Relaxed structures from a DFT study of interstitial Pt in C (Fd-3m)

They can include metastable forms and reference structures, such as a clean host or a free molecule. Learned potentials proposed many of the starting structures, and made any amorphous part.

A periodic cell (C128Pt, charge -1, net moment 1 μB), relaxed in r2SCAN with forces of up to 0.47 eV/Å left:
129
Lattice="7.1195 -7.1195 0 7.1195 0 7.1195 0 -7.1195 7.1195" pbc="T T T"
C 4.867 -3.918 1.231
C 6.662 -5.771 1.335
C 3.098 -2.177 1.289
C 1.328 -0.426 1.314
C 3.884 -4.7 2.069
C 7.588 -8.494 2.189
C 5.856 -6.795 2.222
C 2.162 -3.058 2.17
C 6.746 -7.703 3.036
C 3.007 -3.877 3.003
C 4.868 -2.111 3.028
C 8.405 -5.763 3.109
C 1.331 -2.214 3.083
C 3.098 -0.408 3.089
C 5.277 -6.31 3.461
Pt 5.097 -4.493 3.592
C 3.887 -2.931 3.825
C 7.539 -6.782 3.943
C 7.575 -10.242 3.984
C 5.78 -8.549 3.989
C 9.332 -8.428 3.986
C 4.02 -6.812 4.048
C 2.242 -4.862 3.964
C 6.31 -6.271 4.59
C 6.682 -9.381 4.878
C 4.808 -7.744 4.95
C 8.441 -7.565 4.867
C 3.16 -5.779 4.875
C 10.211 -5.761 4.872
C 1.355 -4.001 4.871
C 8.468 -3.915 4.867
C 3.122 -2.191 4.853
C 6.662 -2.188 4.877
C 4.887 -0.413 4.874
C 6.393 -4.966 5.045
C 5.231 -4.234 5.405
C 9.374 -10.228 5.749
C 7.571 -12.001 5.764
C 5.779 -10.244 5.769
C 3.955 -8.524 5.793
C 7.57 -8.468 5.76
C 11.12 -8.424 5.764
C 5.693 -6.876 5.786
C 2.227 -6.655 5.762
C 9.31 -6.643 5.751
C 7.565 -4.669 5.806
C 4.03 -4.94 5.883
C 5.834 -3.025 5.914
C 4.879 -9.345 6.649
C 8.476 -9.34 6.637
C 6.666 -7.59 6.647
C 8.404 -5.735 6.615
C 10.217 -3.976 6.636
C 6.679 -11.119 6.655
C 3.104 -7.56 6.658
C 10.227 -7.531 6.654
C 4.883 -5.862 6.717
C 1.34 -5.767 6.655
C 12.007 -5.764 6.657
C 3.133 -4.001 6.669
C 4.892 -2.173 6.688
C 8.454 -2.182 6.659
C 6.67 -0.415 6.659
C 6.749 -3.87 6.795
C 7.556 -13.766 7.549
C 5.766 -11.994 7.546
C 9.351 -11.993 7.539
C 3.991 -10.188 7.501
C 7.579 -10.21 7.52
C 2.213 -8.414 7.535
C 5.785 -8.432 7.524
C 9.348 -8.432 7.537
C 7.547 -6.646 7.518
C 9.315 -4.867 7.519
C 11.127 -10.216 7.556
C 12.898 -8.422 7.562
C 3.994 -6.685 7.573
C 11.124 -6.645 7.558
C 5.809 -4.889 7.585
C 7.589 -3.05 7.607
C 8.476 -11.11 8.408
C 6.693 -9.266 8.369
C 10.238 -9.33 8.435
C 4.889 -7.538 8.426
C 8.467 -7.521 8.418
C 3.102 -5.773 8.444
C 6.682 -5.771 8.447
C 10.234 -5.735 8.426
C 4.895 -4.002 8.444
C 8.447 -3.965 8.434
C 12.02 -7.558 8.451
C 6.683 -2.207 8.451
C 5.824 -10.099 9.212
C 9.316 -13.763 9.335
C 7.571 -11.965 9.299
C 11.111 -12.003 9.33
C 9.344 -10.21 9.316
C 12.904 -10.239 9.326
C 11.125 -8.455 9.326
C 3.993 -8.383 9.286
C 7.575 -8.4 9.299
C 5.781 -6.654 9.325
C 9.364 -6.64 9.321
C 7.574 -4.88 9.328
C 6.836 -10.905 10.017
C 10.214 -11.117 10.214
C 12.007 -9.375 10.212
C 8.473 -9.281 10.201
C 10.246 -7.563 10.216
C 6.678 -7.533 10.21
C 4.888 -5.769 10.216
C 8.472 -5.762 10.215
C 6.679 -4.004 10.217
C 11.107 -13.768 11.105
C 9.308 -11.992 11.114
C 12.9 -12.006 11.105
C 7.586 -10.152 11.063
C 11.104 -10.243 11.104
C 5.768 -8.416 11.095
C 9.347 -8.427 11.095
C 7.57 -6.65 11.101
C 12.005 -11.124 11.994
C 10.212 -9.348 11.996
C 8.459 -7.538 11.991
C 6.678 -5.768 11.995
C 12.898 -13.769 12.886
C 11.106 -12.001 12.882
C 9.338 -10.196 12.87
C 7.558 -8.419 12.88

A periodic cell (C128Pt, charge +2, net moment 2 μB), relaxed in HSE06 with forces of up to 0.16 eV/Å left:
129
Lattice="7.1195 -7.1195 0 7.1195 0 7.1195 0 -7.1195 7.1195" pbc="T T T"
C 6.661 -5.734 1.245
C 1.391 -0.456 1.242
C 4.878 -4.016 1.32
C 3.108 -2.245 1.32
C 5.628 -6.484 2.021
C 0.644 -1.491 2.017
C 3.967 -4.886 2.212
C 2.236 -3.152 2.213
Pt 6.525 -7.727 3.073
C 4.854 -5.765 3.096
C 3.104 -4.018 3.109
C 6.683 -4.023 3.094
C 1.358 -2.263 3.099
C 4.881 -2.242 3.106
C 3.103 -0.438 3.093
C 7.801 -6.462 3.347
C 7.541 -10.257 4.001
C 9.32 -8.451 4.005
C 3.979 -6.697 3.999
C 2.21 -4.909 3.994
C 5.782 -4.924 4.002
C 3.992 -3.128 3.995
C 5.538 -8.7 4.292
C 7.477 -6.764 4.551
C 3.102 -5.796 4.882
C 10.205 -5.815 4.865
C 1.325 -4.017 4.883
C 4.888 -4.019 4.882
C 8.427 -4.041 4.862
C 3.104 -2.233 4.883
C 6.663 -2.243 4.875
C 4.881 -0.46 4.875
C 6.641 -9.427 4.974
C 4.811 -7.596 4.972
C 8.456 -7.664 5.071
C 6.559 -5.801 5.063
C 7.549 -12.027 5.764
C 5.755 -10.3 5.821
C 9.331 -10.243 5.772
C 3.94 -8.489 5.819
C 11.112 -8.463 5.77
C 2.212 -6.69 5.763
C 9.345 -6.697 5.829
C 3.995 -4.908 5.772
C 7.547 -4.903 5.822
C 5.775 -3.129 5.769
C 7.539 -8.535 5.878
C 5.7 -6.702 5.879
C 1.332 -5.789 6.64
C 11.991 -5.797 6.641
C 3.115 -4.007 6.647
C 8.445 -2.252 6.639
C 6.667 -0.455 6.64
C 6.658 -11.146 6.664
C 4.867 -9.376 6.691
C 8.444 -9.381 6.699
C 3.098 -7.58 6.662
C 6.64 -7.601 6.727
C 10.228 -7.58 6.675
C 4.859 -5.798 6.701
C 8.441 -5.803 6.698
C 6.657 -4.016 6.673
C 10.211 -4.031 6.662
C 4.887 -2.234 6.653
C 7.557 -13.8 7.515
C 5.761 -12.003 7.51
C 9.35 -12.01 7.518
C 7.551 -10.239 7.546
C 11.121 -10.238 7.55
C 2.239 -8.483 7.507
C 12.898 -8.456 7.526
C 4.003 -6.688 7.545
C 11.086 -6.677 7.528
C 7.567 -3.154 7.527
C 3.982 -10.259 7.559
C 5.756 -8.485 7.59
C 9.334 -8.468 7.568
C 7.544 -6.696 7.583
C 5.771 -4.907 7.569
C 9.327 -4.913 7.565
C 8.459 -11.081 8.383
C 10.233 -9.347 8.444
C 11.973 -7.552 8.393
C 3.165 -5.782 8.38
C 10.213 -5.797 8.447
C 4.895 -4.007 8.444
C 8.445 -4.028 8.448
C 6.681 -2.261 8.396
C 6.66 -9.366 8.457
C 4.877 -7.582 8.457
C 8.442 -7.582 8.459
C 6.66 -5.799 8.459
C 9.439 -13.78 9.211
C 7.574 -11.929 9.215
C 11.133 -12.018 9.32
C 5.768 -10.255 9.339
C 12.903 -10.253 9.341
C 9.341 -10.229 9.32
C 3.987 -8.472 9.339
C 7.549 -8.472 9.342
C 11.104 -8.454 9.338
C 5.769 -6.691 9.342
C 9.327 -6.689 9.341
C 7.551 -4.911 9.341
C 8.64 -12.731 9.946
C 10.24 -11.123 10.209
C 8.444 -9.359 10.221
C 11.964 -9.394 10.244
C 6.661 -7.581 10.227
C 10.217 -7.579 10.229
C 4.885 -5.797 10.221
C 8.441 -5.799 10.228
C 6.663 -4.023 10.23
C 11.109 -13.808 11.106
C 9.361 -12.001 11.068
C 12.887 -12.033 11.114
C 7.551 -10.254 11.105
C 11.083 -10.277 11.124
C 5.769 -8.471 11.111
C 9.325 -8.474 11.113
C 7.55 -6.691 11.112
C 11.989 -11.16 12.01
C 10.2 -9.374 12.009
C 8.442 -7.58 11.997
C 6.662 -5.799 11.997
C 12.887 -13.807 12.878
C 11.091 -12.041 12.882
C 9.318 -10.272 12.88
C 7.552 -8.473 12.878

A periodic cell (C128Pt, charge +2), relaxed in HSE06:
129
Lattice="7.1195 -7.1195 0 7.1195 0 7.1195 0 -7.1195 7.1195" pbc="T T T"
C 6.656 -5.708 1.208
C 4.874 -4.009 1.314
C 3.1 -2.245 1.323
C 1.364 -0.467 1.26
C 5.636 -6.44 1.958
C 7.709 -8.594 2.071
C 3.96 -4.878 2.206
C 2.224 -3.146 2.217
Pt 6.444 -7.617 3.105
C 4.853 -5.747 3.079
C 3.098 -4.014 3.107
C 6.675 -4.013 3.093
C 1.34 -2.26 3.107
C 4.88 -2.241 3.106
C 3.105 -0.449 3.096
C 7.733 -6.373 3.322
C 7.545 -10.27 4.008
C 9.321 -8.458 4.003
C 3.991 -6.703 3.993
C 2.216 -4.914 3.994
C 5.773 -4.911 3.998
C 3.99 -3.127 3.995
C 5.607 -8.739 4.271
C 7.474 -6.77 4.53
C 3.111 -5.801 4.881
C 10.211 -5.816 4.871
C 1.331 -4.026 4.883
C 4.885 -4.016 4.884
C 8.428 -4.039 4.866
C 3.104 -2.236 4.884
C 6.664 -2.243 4.877
C 4.882 -0.463 4.876
C 6.649 -9.458 4.984
C 8.469 -7.652 5.048
C 4.832 -7.616 4.968
C 6.563 -5.787 5.059
C 7.553 -12.031 5.764
C 5.765 -10.308 5.825
C 9.335 -10.249 5.774
C 3.948 -8.493 5.814
C 11.113 -8.466 5.771
C 2.217 -6.694 5.763
C 9.349 -6.698 5.825
C 3.997 -4.912 5.774
C 7.545 -4.898 5.825
C 5.775 -3.128 5.771
C 7.544 -8.536 5.864
C 5.702 -6.708 5.873
C 1.336 -5.794 6.639
C 11.991 -5.795 6.635
C 8.441 -2.251 6.646
C 6.668 -0.456 6.64
C 6.661 -11.144 6.659
C 4.871 -9.379 6.689
C 8.452 -9.38 6.697
C 3.097 -7.586 6.665
C 6.646 -7.603 6.72
C 10.23 -7.58 6.674
C 4.861 -5.802 6.701
C 8.441 -5.803 6.695
C 3.118 -4.011 6.65
C 6.656 -4.013 6.679
C 10.21 -4.03 6.662
C 4.888 -2.237 6.655
C 7.556 -13.797 7.512
C 5.761 -11.986 7.491
C 9.35 -12.016 7.522
C 7.552 -10.24 7.547
C 2.227 -8.483 7.518
C 12.898 -8.458 7.527
C 3.999 -6.695 7.548
C 11.085 -6.676 7.523
C 7.559 -3.147 7.539
C 3.978 -10.255 7.558
C 11.125 -10.243 7.553
C 5.758 -8.486 7.585
C 9.34 -8.47 7.569
C 7.547 -6.698 7.58
C 5.771 -4.911 7.569
C 9.324 -4.911 7.564
C 8.468 -11.085 8.391
C 10.242 -9.349 8.446
C 11.98 -7.548 8.379
C 3.155 -5.792 8.389
C 10.211 -5.795 8.443
C 4.895 -4.016 8.446
C 6.668 -2.258 8.417
C 6.662 -9.364 8.455
C 4.879 -7.585 8.456
C 8.446 -7.584 8.457
C 6.662 -5.804 8.458
C 8.441 -4.026 8.451
C 9.427 -13.807 9.22
C 7.552 -11.925 9.213
C 11.13 -12.026 9.325
C 12.899 -10.263 9.345
C 5.765 -10.249 9.335
C 9.347 -10.23 9.326
C 3.987 -8.475 9.337
C 7.552 -8.473 9.34
C 11.118 -8.457 9.344
C 5.771 -6.695 9.341
C 9.332 -6.691 9.339
C 7.552 -4.916 9.342
C 8.665 -12.738 9.974
C 10.243 -11.126 10.216
C 8.448 -9.358 10.221
C 6.664 -7.583 10.226
C 10.225 -7.582 10.227
C 4.886 -5.803 10.222
C 8.445 -5.803 10.227
C 6.666 -4.031 10.231
C 11.971 -9.42 10.257
C 11.111 -13.812 11.107
C 9.372 -12.001 11.082
C 12.888 -12.039 11.115
C 7.553 -10.252 11.106
C 11.085 -10.282 11.123
C 5.771 -8.473 11.11
C 9.331 -8.476 11.114
C 7.553 -6.694 11.111
C 11.992 -11.164 12.012
C 10.204 -9.377 12.009
C 8.446 -7.583 11.996
C 6.665 -5.804 11.996
C 12.888 -13.809 12.877
C 11.092 -12.041 12.882
C 9.318 -10.27 12.885
C 7.553 -8.473 12.879

A periodic cell (C128Pt), relaxed in HSE06 with forces of up to 0.18 eV/Å left:
129
Lattice="7.1195 -7.1195 0 7.1195 0 7.1195 0 -7.1195 7.1195" pbc="T T T"
C 6.643 -5.751 1.235
C 4.875 -4.019 1.316
C 3.097 -2.242 1.323
C 1.355 -0.463 1.262
C 5.601 -6.541 1.963
C 7.663 -8.563 2.069
C 3.965 -4.891 2.212
C 2.216 -3.136 2.224
C 4.848 -5.782 3.07
C 3.095 -4.017 3.102
C 6.681 -4.031 3.091
C 1.33 -2.244 3.101
C 4.881 -2.247 3.103
C 3.104 -0.444 3.098
Pt 6.566 -7.528 3.194
C 7.889 -6.375 3.402
C 7.534 -10.253 4
C 9.322 -8.455 4.017
C 3.98 -6.705 3.99
C 2.207 -4.911 3.991
C 5.786 -4.94 3.993
C 3.993 -3.137 3.992
C 5.556 -8.714 4.188
C 7.598 -6.729 4.603
C 6.623 -9.426 4.948
C 4.817 -7.621 4.943
C 3.101 -5.805 4.875
C 10.221 -5.81 4.877
C 1.32 -4.019 4.877
C 4.891 -4.032 4.876
C 8.433 -4.034 4.87
C 3.107 -2.241 4.88
C 6.661 -2.248 4.875
C 4.882 -0.464 4.876
C 8.522 -7.646 5.11
C 6.594 -5.792 5.071
C 7.547 -12.029 5.761
C 5.764 -10.294 5.81
C 9.33 -10.251 5.769
C 3.946 -8.485 5.806
C 11.114 -8.47 5.771
C 2.209 -6.695 5.761
C 3.994 -4.918 5.767
C 7.54 -4.89 5.833
C 5.773 -3.136 5.769
C 7.547 -8.531 5.856
C 5.709 -6.709 5.854
C 9.382 -6.704 5.856
C 1.326 -5.797 6.638
C 11.99 -5.801 6.642
C 3.112 -4.016 6.644
C 6.659 -0.461 6.643
C 6.652 -11.145 6.657
C 4.868 -9.375 6.681
C 8.439 -9.384 6.692
C 3.092 -7.589 6.662
C 6.646 -7.603 6.712
C 10.24 -7.58 6.683
C 4.863 -5.81 6.689
C 8.449 -5.799 6.705
C 6.66 -4.01 6.683
C 10.211 -4.028 6.664
C 4.886 -2.243 6.651
C 8.436 -2.249 6.651
C 7.549 -13.802 7.516
C 5.766 -12.004 7.506
C 9.345 -12.019 7.517
C 7.549 -10.245 7.541
C 11.116 -10.247 7.547
C 2.221 -8.473 7.523
C 12.884 -8.463 7.53
C 4 -6.694 7.539
C 11.08 -6.696 7.523
C 7.544 -3.14 7.545
C 3.979 -10.255 7.558
C 5.758 -8.486 7.578
C 9.334 -8.475 7.565
C 7.546 -6.697 7.578
C 5.768 -4.911 7.564
C 9.324 -4.907 7.572
C 8.452 -11.091 8.384
C 10.227 -9.354 8.443
C 11.95 -7.557 8.373
C 3.16 -5.793 8.381
C 10.21 -5.801 8.443
C 4.893 -4.013 8.442
C 6.665 -2.249 8.417
C 6.659 -9.369 8.451
C 4.877 -7.585 8.451
C 8.441 -7.586 8.454
C 6.659 -5.802 8.455
C 8.436 -4.018 8.453
C 9.428 -13.787 9.222
C 7.568 -11.946 9.219
C 11.13 -12.023 9.319
C 5.767 -10.26 9.334
C 9.338 -10.236 9.319
C 12.886 -10.25 9.343
C 3.985 -8.474 9.337
C 7.548 -8.476 9.338
C 11.104 -8.47 9.333
C 5.768 -6.694 9.338
C 9.326 -6.694 9.338
C 7.546 -4.91 9.341
C 8.704 -12.681 9.967
C 10.247 -11.119 10.218
C 8.442 -9.363 10.219
C 6.66 -7.585 10.223
C 10.216 -7.588 10.221
C 4.885 -5.8 10.219
C 8.439 -5.802 10.224
C 6.657 -4.021 10.226
C 11.94 -9.421 10.259
C 11.112 -13.809 11.108
C 9.392 -11.976 11.078
C 12.886 -12.034 11.112
C 7.552 -10.258 11.105
C 11.077 -10.283 11.104
C 5.769 -8.476 11.11
C 9.324 -8.477 11.111
C 7.548 -6.694 11.11
C 11.989 -11.157 12.006
C 10.201 -9.377 12.004
C 8.439 -7.585 11.995
C 6.659 -5.803 11.995
C 12.886 -13.811 12.879
C 11.099 -12.038 12.885
C 9.316 -10.263 12.888
C 7.547 -8.475 12.881

A periodic cell (C128Pt, charge -2, net moment 2 μB), relaxed in HSE06 with forces of up to 0.40 eV/Å left:
129
Lattice="7.1195 -7.1195 0 7.1195 0 7.1195 0 -7.1195 7.1195" pbc="T T T"
C 4.86 -3.918 1.224
C 6.659 -5.769 1.336
C 3.097 -2.173 1.285
C 1.328 -0.422 1.313
C 3.857 -4.699 2.025
C 7.587 -8.489 2.188
C 5.856 -6.785 2.227
C 2.151 -3.05 2.161
C 6.742 -7.697 3.037
C 2.985 -3.876 2.988
C 4.861 -2.108 3.022
C 8.406 -5.764 3.11
C 1.327 -2.208 3.083
C 3.099 -0.405 3.088
C 5.292 -6.287 3.472
Pt 4.983 -4.484 3.577
C 3.862 -2.905 3.802
C 7.548 -6.787 3.937
C 7.574 -10.239 3.984
C 5.781 -8.54 3.988
C 9.33 -8.425 3.989
C 2.233 -4.861 3.961
C 4.029 -6.806 4.051
C 6.327 -6.261 4.577
C 3.117 -2.187 4.849
C 6.681 -9.377 4.877
C 4.814 -7.737 4.944
C 8.443 -7.562 4.868
C 3.163 -5.773 4.874
C 10.214 -5.763 4.873
C 1.352 -4.001 4.871
C 8.474 -3.924 4.88
C 6.664 -2.194 4.879
C 4.888 -0.418 4.873
C 6.453 -4.983 5.085
C 5.272 -4.242 5.383
C 9.376 -10.229 5.748
C 7.57 -12 5.763
C 5.78 -10.241 5.767
C 3.957 -8.518 5.79
C 7.571 -8.467 5.76
C 11.121 -8.429 5.763
C 5.7 -6.869 5.777
C 2.228 -6.652 5.761
C 9.315 -6.645 5.756
C 4.05 -4.938 5.884
C 7.597 -4.69 5.852
C 5.846 -3.035 5.907
C 4.881 -9.339 6.644
C 8.477 -9.343 6.639
C 6.672 -7.587 6.646
C 8.423 -5.736 6.634
C 10.221 -3.976 6.636
C 6.676 -11.119 6.655
C 3.106 -7.554 6.655
C 10.23 -7.537 6.653
C 4.89 -5.857 6.712
C 1.34 -5.766 6.654
C 12.008 -5.766 6.655
C 3.141 -4.001 6.667
C 4.895 -2.181 6.684
C 8.456 -2.181 6.658
C 6.67 -0.416 6.658
C 6.756 -3.874 6.799
C 7.555 -13.764 7.549
C 5.764 -11.992 7.545
C 9.351 -11.993 7.54
C 3.993 -10.182 7.495
C 7.576 -10.213 7.524
C 2.215 -8.41 7.533
C 5.785 -8.431 7.524
C 9.349 -8.436 7.539
C 7.553 -6.647 7.524
C 9.322 -4.873 7.522
C 11.129 -10.217 7.555
C 12.899 -8.423 7.561
C 3.998 -6.681 7.568
C 11.122 -6.648 7.553
C 5.812 -4.887 7.581
C 7.592 -3.048 7.609
C 8.467 -11.11 8.416
C 6.691 -9.273 8.376
C 10.238 -9.332 8.437
C 4.89 -7.534 8.421
C 8.466 -7.528 8.423
C 3.104 -5.771 8.442
C 6.684 -5.77 8.447
C 10.228 -5.736 8.412
C 4.898 -4.002 8.443
C 8.446 -3.966 8.431
C 12.019 -7.555 8.453
C 6.683 -2.205 8.45
C 5.812 -10.11 9.221
C 9.318 -13.761 9.334
C 7.557 -11.968 9.31
C 11.112 -12.002 9.329
C 9.34 -10.214 9.321
C 12.904 -10.237 9.326
C 11.126 -8.453 9.327
C 3.993 -8.376 9.28
C 7.573 -8.408 9.304
C 5.782 -6.654 9.324
C 9.365 -6.642 9.321
C 7.573 -4.88 9.327
C 6.784 -10.944 10.06
C 10.215 -11.119 10.215
C 12.008 -9.373 10.212
C 8.465 -9.294 10.207
C 10.25 -7.562 10.217
C 6.676 -7.538 10.211
C 4.889 -5.769 10.216
C 8.468 -5.764 10.215
C 6.68 -4.002 10.216
C 11.109 -13.768 11.105
C 9.31 -11.994 11.118
C 12.901 -12.005 11.104
C 7.573 -10.172 11.077
C 11.106 -10.241 11.104
C 5.766 -8.422 11.094
C 9.346 -8.429 11.096
C 7.568 -6.652 11.1
C 12.006 -11.123 11.993
C 10.215 -9.346 11.995
C 8.459 -7.537 11.991
C 6.678 -5.769 11.994
C 12.897 -13.771 12.884
C 11.109 -12 12.881
C 9.343 -10.195 12.873
C 7.559 -8.42 12.879

A periodic cell (C128Pt, charge +1, net moment 1 μB), relaxed in DD-RSH-CAM with forces of up to 0.20 eV/Å left:
129
Lattice="7.1195 -7.1195 0 7.1195 0 7.1195 0 -7.1195 7.1195" pbc="T T T"
C 6.666 -5.709 1.211
C 4.878 -4.012 1.316
C 3.099 -2.241 1.324
C 1.372 -0.454 1.252
C 5.661 -6.454 1.957
C 7.712 -8.569 2.06
C 3.97 -4.883 2.209
C 2.223 -3.141 2.219
Pt 6.425 -7.668 3.1
C 4.871 -5.757 3.075
C 3.102 -4.014 3.105
C 6.687 -4.021 3.089
C 1.339 -2.249 3.103
C 4.88 -2.241 3.105
C 3.096 -0.436 3.094
C 7.784 -6.491 3.319
C 7.541 -10.259 4.009
C 9.311 -8.453 4.007
C 3.998 -6.704 3.995
C 2.217 -4.911 3.994
C 5.791 -4.926 3.996
C 3.993 -3.129 3.994
C 5.584 -8.731 4.31
C 7.465 -6.804 4.533
C 3.115 -5.8 4.878
C 10.196 -5.819 4.864
C 1.329 -4.021 4.881
C 4.894 -4.022 4.879
C 8.424 -4.042 4.865
C 3.103 -2.233 4.881
C 6.664 -2.243 4.874
C 4.879 -0.46 4.874
C 6.642 -9.454 4.996
C 4.822 -7.618 4.985
C 8.447 -7.672 5.071
C 6.579 -5.807 5.062
C 7.552 -12.028 5.762
C 5.763 -10.311 5.83
C 9.335 -10.246 5.774
C 3.941 -8.487 5.824
C 11.111 -8.465 5.769
C 2.218 -6.691 5.761
C 9.336 -6.706 5.826
C 4.003 -4.911 5.771
C 7.541 -4.904 5.824
C 5.777 -3.13 5.769
C 7.545 -8.547 5.885
C 5.707 -6.704 5.879
C 1.337 -5.79 6.635
C 11.989 -5.794 6.634
C 3.12 -4.009 6.645
C 8.441 -2.249 6.644
C 6.669 -0.453 6.636
C 6.659 -11.146 6.662
C 4.869 -9.378 6.695
C 8.448 -9.383 6.704
C 3.094 -7.584 6.668
C 6.645 -7.606 6.729
C 10.226 -7.578 6.672
C 4.865 -5.802 6.701
C 8.44 -5.804 6.698
C 6.66 -4.015 6.677
C 10.209 -4.03 6.662
C 4.89 -2.235 6.651
C 7.559 -13.794 7.507
C 5.766 -11.991 7.495
C 9.353 -12.009 7.516
C 7.556 -10.24 7.547
C 2.226 -8.475 7.518
C 12.899 -8.455 7.522
C 4.002 -6.688 7.546
C 11.084 -6.679 7.52
C 7.558 -3.145 7.537
C 3.978 -10.255 7.562
C 11.126 -10.239 7.55
C 5.757 -8.485 7.592
C 9.34 -8.47 7.572
C 7.546 -6.698 7.585
C 5.772 -4.907 7.571
C 9.324 -4.912 7.566
C 8.462 -11.077 8.382
C 10.244 -9.346 8.447
C 11.983 -7.539 8.372
C 3.164 -5.785 8.382
C 10.215 -5.796 8.444
C 4.897 -4.009 8.448
C 6.677 -2.253 8.407
C 6.663 -9.365 8.458
C 4.877 -7.582 8.459
C 8.447 -7.583 8.461
C 6.662 -5.8 8.461
C 8.442 -4.023 8.451
C 9.429 -13.771 9.212
C 7.582 -11.921 9.206
C 11.13 -12.02 9.321
C 5.769 -10.253 9.338
C 12.902 -10.253 9.346
C 9.346 -10.228 9.321
C 3.982 -8.469 9.34
C 7.552 -8.472 9.343
C 11.122 -8.452 9.342
C 5.769 -6.692 9.343
C 9.334 -6.69 9.341
C 7.552 -4.911 9.344
C 8.617 -12.731 9.946
C 10.234 -11.13 10.215
C 8.449 -9.358 10.222
C 6.663 -7.581 10.226
C 10.229 -7.579 10.229
C 4.883 -5.799 10.222
C 8.446 -5.8 10.228
C 6.665 -4.024 10.233
C 11.971 -9.411 10.263
C 11.104 -13.808 11.105
C 9.347 -12.008 11.066
C 12.886 -12.035 11.114
C 7.552 -10.253 11.105
C 11.081 -10.281 11.121
C 5.769 -8.471 11.11
C 9.331 -8.474 11.113
C 7.553 -6.691 11.111
C 11.989 -11.164 12.012
C 10.202 -9.375 12.011
C 8.447 -7.581 11.995
C 6.664 -5.8 11.995
C 12.886 -13.807 12.874
C 11.085 -12.043 12.879
C 9.315 -10.27 12.883
C 7.553 -8.472 12.877

A periodic cell (C128Pt, net moment 2 μB), relaxed in DD-RSH-CAM with forces of up to 0.19 eV/Å left:
129
Lattice="7.1195 -7.1195 0 7.1195 0 7.1195 0 -7.1195 7.1195" pbc="T T T"
C 6.662 -5.724 1.221
C 4.879 -4.016 1.316
C 3.099 -2.242 1.323
C 1.367 -0.457 1.255
C 7.693 -8.575 2.049
C 5.656 -6.49 1.966
C 3.974 -4.889 2.213
C 2.222 -3.141 2.221
Pt 6.491 -7.636 3.139
C 4.873 -5.768 3.076
C 3.102 -4.016 3.103
C 6.689 -4.024 3.09
C 1.335 -2.249 3.097
C 4.879 -2.242 3.104
C 3.092 -0.436 3.094
C 7.806 -6.421 3.368
C 7.538 -10.257 4.005
C 9.306 -8.45 4.008
C 3.997 -6.706 3.994
C 2.215 -4.912 3.993
C 5.794 -4.931 4.001
C 3.991 -3.13 3.994
C 5.563 -8.738 4.267
C 7.508 -6.756 4.572
C 3.113 -5.803 4.875
C 10.2 -5.817 4.866
C 1.325 -4.02 4.878
C 4.893 -4.024 4.877
C 8.426 -4.039 4.867
C 3.1 -2.233 4.879
C 6.663 -2.244 4.875
C 4.878 -0.461 4.874
C 6.633 -9.444 4.977
C 4.825 -7.622 4.969
C 8.46 -7.662 5.086
C 6.591 -5.79 5.085
C 7.55 -12.029 5.761
C 5.764 -10.306 5.822
C 9.331 -10.247 5.771
C 3.944 -8.485 5.816
C 11.109 -8.466 5.769
C 2.216 -6.692 5.76
C 9.348 -6.71 5.835
C 4 -4.913 5.769
C 7.537 -4.892 5.835
C 5.775 -3.131 5.769
C 7.546 -8.542 5.874
C 5.708 -6.702 5.873
C 1.333 -5.793 6.635
C 11.99 -5.798 6.638
C 3.117 -4.01 6.643
C 8.44 -2.25 6.646
C 6.666 -0.457 6.639
C 6.655 -11.147 6.66
C 4.869 -9.377 6.689
C 8.442 -9.382 6.699
C 3.094 -7.587 6.665
C 6.644 -7.605 6.724
C 10.231 -7.578 6.677
C 4.863 -5.806 6.698
C 8.443 -5.801 6.702
C 6.662 -4.01 6.681
C 10.21 -4.03 6.663
C 4.888 -2.236 6.651
C 7.557 -13.797 7.51
C 5.769 -11.997 7.5
C 9.35 -12.011 7.513
C 7.554 -10.239 7.542
C 11.122 -10.241 7.548
C 2.224 -8.472 7.519
C 12.895 -8.461 7.526
C 4 -6.689 7.543
C 11.087 -6.689 7.525
C 7.549 -3.146 7.538
C 3.98 -10.255 7.56
C 5.757 -8.485 7.588
C 9.338 -8.472 7.568
C 7.546 -6.698 7.583
C 5.769 -4.908 7.569
C 9.326 -4.912 7.57
C 8.457 -11.076 8.377
C 10.239 -9.347 8.446
C 11.981 -7.546 8.38
C 3.161 -5.788 8.379
C 10.217 -5.799 8.446
C 4.895 -4.011 8.447
C 6.679 -2.258 8.405
C 6.662 -9.366 8.455
C 4.875 -7.583 8.456
C 8.445 -7.584 8.459
C 6.66 -5.801 8.459
C 8.441 -4.023 8.451
C 9.424 -13.769 9.215
C 7.588 -11.924 9.207
C 11.128 -12.022 9.318
C 5.77 -10.256 9.337
C 12.895 -10.252 9.344
C 9.343 -10.23 9.317
C 3.98 -8.469 9.339
C 7.551 -8.473 9.341
C 11.119 -8.461 9.341
C 5.767 -6.693 9.341
C 9.333 -6.692 9.341
C 7.55 -4.912 9.343
C 8.642 -12.709 9.947
C 10.234 -11.129 10.215
C 8.447 -9.36 10.22
C 6.661 -7.583 10.225
C 10.228 -7.584 10.226
C 4.882 -5.8 10.221
C 8.445 -5.801 10.226
C 6.661 -4.023 10.229
C 11.958 -9.419 10.268
C 11.103 -13.809 11.105
C 9.359 -11.998 11.063
C 12.885 -12.036 11.112
C 7.552 -10.254 11.105
C 11.075 -10.287 11.108
C 5.768 -8.473 11.11
C 9.33 -8.475 11.112
C 7.551 -6.692 11.11
C 11.986 -11.164 12.008
C 10.202 -9.378 12.007
C 8.445 -7.583 11.994
C 6.662 -5.802 11.994
C 12.886 -13.809 12.876
C 11.089 -12.044 12.88
C 9.315 -10.268 12.883
C 7.551 -8.473 12.878
